Simulation summary

We ran r2SCAN+rVV10 on antimony tribromide [No. 62] and found that its cell volume per atom is 33.2 Å³/atom. Experiment gives it a volume of 34.31 Å³/atom (diffraction).
We ran r2SCAN+rVV10 on potassium ditelluride [No. 55] and found that its ρ is 3.99 g/cm^3, its energy relative to competing phases is -14 meV/atom and its energy of cohesion is 2.73 eV/atom.